Simulation summary

formula & space group & system & theory & remark & result & expt. \\
\hline
NaPb & Pm-3m & - & r²SCAN & - & cell volume per atom 27.2 Å³/atom & NaPb (I41/acd): volume = 31.04 Å³/atom (diffraction) \\
monoclinic MnAs$_{2}$PO$_{9}$ & C2/c & - & PBE+U & - & enthalpy of formation -1.93 eV atom⁻¹ & - \\
trigonal GaSc$_{2}$N$_{3}$ & P$\bar{3}$m1 & cell parameters taken from Sc$_{2}$InN$_{3}$ & GW (G0W0@PBE) & - & calculated E$_{g}$ (direct) 2.855 eV & - \\
rhombohedral CrF$_{3}$ (chromium(III) fluoride) & R$\bar{3}$c & ferromagnetic (10$\bar{1}$0) sheets with alternating magnetization & PBEsol+U & - & net magnetic moment μ 0.00 Bohr magnetons per atom & - \\
tetragonal SnSrLi$_{2}$S$_{4}$ & I$\bar{4}$2m & uniaxial ε_[100] = +2.4%, ε$_{⊥}$ = 0 & GGA-PBEsol & without LO-TO splitting & ω$_{max}$(Γ) 366 cm-1 & - \\
Ge2BiSb3Te8 & Cm & - & GGA-PBEsol & - & lattice parameter along the a axis 26.30 angstrom; lattice parameter b 4.251 angstrom; unit-cell edge length c 7.385 angstrom; ρ$_{calc}$ 7.033 g/cm³; average distance from each atom to its closest neighbor 2.961 angstrom; cell angle beta (conventional cell) 95.39 degrees & - \\
monoclinic ordered Mg$_{0.25}$Cd$_{0.75}$S$_{0.375}$Se$_{0.625}$ & Cm & (001) plane strained biaxially by -1% & GGA-PBE & - & average electron effective mass 0.12 mₑ & - \\
Si5GeN8 & Pm & +1.5% biaxial strain in the (001) plane & GGA-PBE & - & average electron effective mass 0.45 mₑ & - \\
cubic Sc$_{3}$BPb & Pm$\bar{3}$m & - & SevenNet-0 (machine-learned potential) & - & cell volume per atom 20.6 Å³/atom & volume = 19.75 Å³/atom (diffraction) \\
monoclinic ordered Sn$_{0.5}$GeSi$_{1.5}$N$_{4}$ & Pm & - & GGA-PBEsol & - & calculated E$_{g}$ (direct) 2.373 eV & - \\
tetragonal NbTiSr$_{2}$O$_{6}$ & I4/m & (001) in-plane biaxial strain of +3%, no out-of-plane cell relaxation & r²SCAN+rVV10 & - & density of electronic states g(E) within roughly 0.2 eV on either side of the Fermi level 0.229 states/eV per atom & - \\
Au2PbGeSe4 & I-4 & - & GGA-PBE & doubtful: the gap is so narrow that the bands may be inverted & average electron effective mass 0.27 mₑ & - \\
trigonal ordered Ga$_{0.75}$Al$_{0.25}$P & P3m1 & - & GGA-PBEsol & without LO-TO splitting & ω$_{max}$(Γ) 443 cm-1 & - \\
tetragonal MoRe$_{2}$O$_{9}$ & P4/mmm & - & GGA-PBE & - & enthalpy of formation -1.71 eV atom⁻¹ & - \\
β-gallium(II) sulfide & P6$_{3}$/mmc & (0001) plane strained biaxially by +4.5% & PET-OMAD-S+D3(BJ) (machine-learned potential) & - & min. optical phonon freq. at Γ (imag. as negative) 28.48 cm-1 & - \\
tetragonal B$_{2}$AsSb & P$\bar{4}$m2 & (001) in-plane biaxial strain of +2%, no out-of-plane cell relaxation & r²SCAN & - & min. optical phonon freq. at Γ (imag. as negative) 161.0 cm-1 & - \\
orthorhombic Ti$_{3}$SrBa$_{2}$O$_{9}$ & Cmmm & at p = 20 GPa & GGA-PBE & - & average electron effective mass 0.52 mₑ & - \\
GeSe2 & - & sheet, +0.8% biaxial strain in its plane & revTPSS & - & calculated bandgap energy 0.00 eV & - \\
monoclinic Ta$_{2}$Sr$_{3}$S$_{7}$ & C2/m & at p = 1 GPa & rev-vdW-DF2 & doubtful & density of electronic states g(E) within roughly 0.4 eV on either side of the Fermi level 0.241 states/eV per atom & - \\
tetragonal Sn$_{2}$ZrCo$_{2}$ & I4/mmm & - & MACE-MPA-0 (machine-learned potential) & - & cell volume per atom 18.2 Å³/atom & - \\
InAlO3 & R3m & -0.75% biaxial strain in the (10-10) plane & MACE-MPA-0 (machine-learned potential) & - & min. optical phonon freq. at Γ (imag. as negative) 177.5 cm-1 & - \\
tetragonal PbHfO$_{3}$ (lead hafnate) & I4/m & (001) plane strained biaxially by +3% & GGA-PBEsol & - & hole effective mass (harmonic mean over directions) 1.130 mₑ; ΔE vs. the undeformed cell 3.973 meV per atom; half-trace of the in-plane stress tensor (compression negative) 1.474 GPa & - \\
beta-silicon nitride & - & uniaxial ε_[0001] = +2%, ε$_{⊥}$ = 0 & HSE & - & calculated E$_{g}$ (direct) 5.705 eV & unstrained Si3N4 (c (cubic), Fd-3m): band gap = 4.8 eV \\
tetragonal Al$_{3}$SbAs$_{2}$ & I$\bar{4}$m2 & - & r²SCAN+rVV10 & - & cell volume per atom 24.8 Å³/atom & - \\